Calculated properties

Q: What does DFT (r2SCAN) give for yttrium sesquiselenide (Y2Se3) (space group C2/m, #12)?
A: The energy of formation is -2.19 eV per atom.

Task: estimate the DFT (r2SCAN) result for As4MgTeY4 (space group I4/mmm, #139).
Answer: density 5.34 g/cm³, energy above competing phases 51 meV/atom, cohesive energy 4.81 eV/atom and states at Fermi level 0.04 per eV per atom

Q: What does r²SCAN+U give for Ca3Mn2O14Si4 (space group C2/c, #15) (remark: the magnetic order is undecided)?
A: The net moment is 0.35 μB per atom.

Q: What does hybrid DFT (HSE06) give for O8PdSn3 (space group Cmmm, #65)?
A: The computed band gap is 2.40 eV.

Task: estimate the DFT (r2SCAN) result for BrCs2 (space group P42/mnm, #136).
Answer: net moment 0.21 μB per atom

Q: What does DFT (r2SCAN) give for tungsten dioxide (WO2) (space group Pbcn, #60)?
A: The volume is 10.9 Å³ per atom.
When WO2 (P21/c) is measured, the volume is 11.09 Å³/atom (diffraction).

Q: What does r²SCAN+rVV10 give for C3In2N6 (space group P321, #150)?
A: The energy of formation is -0.05 eV per atom.

Q: What does r²SCAN+rVV10 give for O18TeTl6W2 (space group P321, #150) (remark: no self-trapped carrier was found)?
A: The electron self-trapping energy is 0.00 eV.

Q: What does hybrid DFT (HSE06) give for LaMg2N4P (space group I-42m, #121)?
A: The net moment is 0.00 μB per atom.

Q: What does DFT (r2SCAN) give for AlCl4I8SbSn3 (space group P-3, #147)?
A: The volume is 40.7 Å³ per atom.

Q: What does DFT (r2SCAN) give for TaIrSn (space group P42/mmc)?
A: The shear modulus is 85 GPa and the Young's modulus is 223 GPa.

Task: estimate the r²SCAN+rVV10 result for NiAs-type MgTe (space group P63/mmc) (no spin).
Answer: volume 26.0 Å³ per atom
In experiments on MgTe (P63mc), the volume is 33.00 Å³/atom (diffraction).

Q: What does DFT (r2SCAN) give for Ge3PSi4Zr4 (space group Amm2, #38)?
A: The density is 5.81 g/cm³, the energy above competing phases is 108 meV/atom, the cohesive energy is 5.35 eV/atom and the states at Fermi level is 0.38 per eV per atom.

Task: estimate the DFT (r2SCAN) result for NASICON sodium titanium phosphate.
Answer: bulk modulus 118 GPa

Task: estimate the DFT (r2SCAN) result for AuLuO2 (space group R-3m, #166).
Answer: energy of formation -2.40 eV per atom

Q: What does r²SCAN+U give for As2Fe4O9 (space group P321, #150) (element: O)?
A: The energy of a vacancy of O in a face is 3.66 eV.

Task: estimate the hybrid DFT (HSE06) result for Tl2GaAlTe4 (space group I-42m).
Answer: computed band gap 0.97 eV

Q: What does DFT (r2SCAN) give for HfN3Ti2 (space group C2/m, #12)?
A: The net moment is 0.00 μB per atom.

Q: What does DFT (r2SCAN) give for calcium orthovanadate (Ca3V2O8) (space group R-3c, #167)?
A: The shear modulus is 36 GPa and the Young's modulus is 96 GPa.

Q: What does DFT (r2SCAN) give for Al2Ni3Si3 (space group R-3m, #166)?
A: The net moment is 0.00 μB per atom.

Task: estimate the the study of adsorption in BEEF-vdW (on RPBE's structures) result for the (001) surface of NiCu2Ag3Al2 (space group P4/nmm) (slab: large).
Answer: spread of the adsorption energy of O over BEEF-vdW's ensemble 0.22 eV

Task: estimate the DFT (r2SCAN) result for Co3Mn2NiSb4Ta2 (space group C2, #5).
Answer: computed band gap 0.00 eV

Q: What does DFT (r2SCAN) give for N7Sc2Ti6 (space group P4332, #212)?
A: The volume is 10.6 Å³ per atom.

Task: estimate the r²SCAN (on a learned potential's structures, which DFT didn't relax again where its forces were small, with any size correction from that potential's own relaxations) result for GeO6Sr4 (space group R-3c, #167) (ion: O, by: vacancy, directions: 3) (remark: here with no correction for the supercell's size).
Answer: migration barrier for O by vacancies in all three directions 0.86 eV